DFT results

Task: estimate the r2SCAN result for AuCuZnZr (space group F-43m, no. 216).
Answer: cell volume per atom 16.3 Å³ per atom

Task: estimate the Stillinger-Weber (force field) result for ordered Cd0.5Zn0.5Te (space group Cm, no. 8).
Answer: cell volume per atom 31.1 Å³ per atom

Task: estimate the HSE06 result for AsBr2FSr3 (space group P4/mmm, no. 123).
Answer: cell volume per atom 32.7 Å³ per atom

Task: estimate the r2SCAN result for Cu3S (space group Cmcm, no. 63) (remark: doubtful: it relaxed to a cell whose proportions differ from the given one's by over 8%).
Answer: cell volume per atom 13.5 Å³ per atom

Q: What does AM05 give for dicobalt silicide (space group P-62m, no. 189)?
A: The cell volume per atom is 10.8 Å³ per atom.
In experiments on Co2Si (Pnma), the volume is 10.89 Å³/atom (diffraction).

Task: estimate the PBEsol result for MgCdZn5Se7 (space group R3m).
Answer: cell volume per atom 23.6 Å³ per atom

Q: What does PBEsol give for BaCaPb2Zn2 (space group P-3m1, no. 164)?
A: The cell volume per atom is 27.5 Å³ per atom.

Q: What does PBEsol give for H4KNaRb2 (space group Cmmm, no. 65)?
A: The cell volume per atom is 22.3 Å³ per atom.

Task: estimate the HSE06 result for chalcopyrite beryllium silicon nitride (space group I-42d, no. 122).
Answer: cell volume per atom 8.3 Å³ per atom
In experiments on BeSiN2 (Pna21), the volume is 8.36 Å³/atom (diffraction).

Task: estimate the PBEsol result for Ga5PAs3Sb (space group R3m) (+1.5% uniaxial strain along [11-20]).
Answer: cell volume per atom 23.4 Å³ per atom

Task: estimate the HSEsol result for CdGeIn2N4 (space group I-42m, no. 121).
Answer: cell volume per atom 13.9 Å³ per atom

Task: estimate the r2SCAN result for C40 tantalum digermanide (at 20 GPa).
Answer: cell volume per atom 14.5 Å³ per atom
In the lab, TaGe2 (P6222) at ambient pressure shows a volume of 15.79 Å³/atom (diffraction).